Computed values

Q: What does r2SCAN+U+rVV10 give for MnReI6 (#162)?
A: The net magnetic moment μ is 0.00 Bohr magnetons per atom.

Task: estimate the r²SCAN result for K3OBr (#221).
Answer: net magnetic moment μ 0.00 Bohr magnetons per atom

Q: What does r²SCAN give for ordered W0.5Mo0.5O3 (#1)?
A: The net magnetic moment μ is 0.00 Bohr magnetons per atom.

Task: estimate the r2SCAN+rVV10 result for Sb (#64).
Answer: mean atomic volume 32.0 A^3/atom
Measurements on Sb (R-3m) find a volume of 29.99 Å³/atom (78 K, diffraction).